First-principles data

Compound & Symmetry & Case & experiment & Theory & Remark & Result \\
\hline
α-cadmium diphosphide & - & [010] axis strained uniaxially by -1% & unstrained CdP2 (P43212): refractive index 3.281 (single crystal, at 632.8 nm, along c, 293 K); unstrained CdP2 (tetragonal): electronic permittivity 7.7 (single crystal, along c, 300 K, infrared reflectivity oscillator fit) & PBEsol & - & lowest zone-centre optic mode frequency (negative when imaginary) 56.53 cm^-1; average high-frequency dielectric constant 10.05; n$_∞$ (orientational average) 3.170 \\
tau-MnAl & P4/mmm & -2.4% biaxial strain in the (110) plane & - & rev-vdW-DF2 & - & lowest zone-centre optic mode frequency (negative when imaginary) 280.3 cm^-1 \\
A15 AuTa$_3$ & - & - & - & EAM (force field) & - & lowest zone-centre optic mode frequency (negative when imaginary) 64.41 cm^-1 \\
InPd$_3$Mg$_4$ & P4/mmm & - & - & HSE06 & - & lowest zone-centre optic mode frequency (negative when imaginary) 63.32 cm^-1 \\
Rh$_3$P$_3$I$_5$Br & P31m & - & - & PET-MAD-S 1.6+D3(BJ) (machine-learned potential) & - & lowest zone-centre optic mode frequency (negative when imaginary) 39.90 cm^-1 \\
fluorite-type Sn$_2$Pt & - & - & - & optB88-vdW & - & lowest zone-centre optic mode frequency (negative when imaginary) 113.0 cm^-1 \\
Hg$_3$CdSTe$_3$ & R3m & - & - & PET-MAD-S 1.6 (machine-learned potential) & - & lowest zone-centre optic mode frequency (negative when imaginary) 20.57 cm^-1 \\
calcium tetrafluoroberyllate & I4$_1$/a & sheared by +3.6% between the [110] and [001] axes & unstrained CaBeF4 (I41/amd): refractive index 1.393 (at 589 nm, greatest principal value) & PBEsol & - & lowest zone-centre optic mode frequency (negative when imaginary) 139.5 cm^-1; average high-frequency dielectric constant 2.255; n$_∞$ (orientational average) 1.502 \\
GaIn$_2$Cd$_3$P$_3$Se$_3$ & Cm & - & - & PET-OMat-S (machine-learned potential) & - & lowest zone-centre optic mode frequency (negative when imaginary) 44.08 cm^-1 \\
SnPb$_3$MgS$_5$ & R3m & -3.6% uniaxial deformation along [0001], cell otherwise fixed & - & r2SCAN & - & lowest zone-centre optic mode frequency (negative when imaginary) 36.52 cm^-1 \\
CsAuS & Cmcm & - & - & PBEsol+D3(BJ) & - & lowest zone-centre optic mode frequency (negative when imaginary) 26.83 cm^-1; average high-frequency dielectric constant 5.076; n$_∞$ (orientational average) 2.253 \\
CuBiO$_4$ & Cmmm & +1% biaxial (001) strain at constant perpendicular cell length & - & HISS & doubtful: it relaxed to a cell whose proportions differ from the given one's by over 8% & lowest zone-centre optic mode frequency (negative when imaginary) -455.4 cm^-1 \\
K$_2$Rb$_2$SeS & Pmn2$_1$ & - & - & r2SCAN & - & lowest zone-centre optic mode frequency (negative when imaginary) 47.36 cm^-1; average high-frequency dielectric constant 3.329; n$_∞$ (orientational average) 1.825 \\
hexagonal close-packed titanium & - & under biaxial strain of -2.4% in the (10$\bar{1}$0) plane & - & HSE06 & - & lowest zone-centre optic mode frequency (negative when imaginary) 115.8 cm^-1 \\
ZnRu$_2$Zr & P4/mmm & - & - & PBEsol & - & lowest zone-centre optic mode frequency (negative when imaginary) 91.40 cm^-1 \\
RuAu3 & Pm-3m & on the lattice of RuPt3 & - & HSE06 & - & lowest zone-centre optic mode frequency (negative when imaginary) 122.4 cm^-1 \\